DFT results

r2SCAN predicts that Ca2InO6V (No. 123) has a volume of 12.4 Å³/atom.
PBE predicts that Cd5SeTe4 (No. 160) ((0001) biaxial strain, ε = +0.8%) has a volume of 35.6 Å³/atom.
PW91 gives TlInSSe (P4/mmm) a volume of 26.1 Å³/atom.
LDA predicts that PdNiSi2 (Pmn21) (-1% biaxial strain in the (010) plane) has a volume of 12.9 Å³/atom.
optB88-vdW gives Y2AlN3 (P63mc) a volume of 15.7 Å³/atom.
PBE predicts that LaScO3 (P3m1) has a volume of 14.2 Å³/atom. Experimentally, LaScO3 (Pnma) has a volume of 13.31 Å³/atom (diffraction).
Stillinger-Weber (force field) gives Cd2SeTe (R3m) a volume of 30.7 Å³/atom.
PBE gives Co7Ge6Ti4 (No. 229) a volume of 13.3 Å³/atom.
SCAN gives zinc blende HgSe (No. 216) a volume of 29.1 Å³/atom. In experiments on HgSe (F-43m), the volume is 28.15 Å³/atom (diffraction).
r2SCAN predicts that AuCuPd2Sn2 (No. 164) (at p = 2.5 GPa) has a volume of 16.8 Å³/atom.
PBE predicts that HgS2Zn (No. 160) has a volume of 23.4 Å³/atom.
optB88-vdW gives GaP (P63/mmc) a volume of 24.9 Å³/atom. In the lab, GaP (F-43m) shows a volume of 20.24 Å³/atom (diffraction).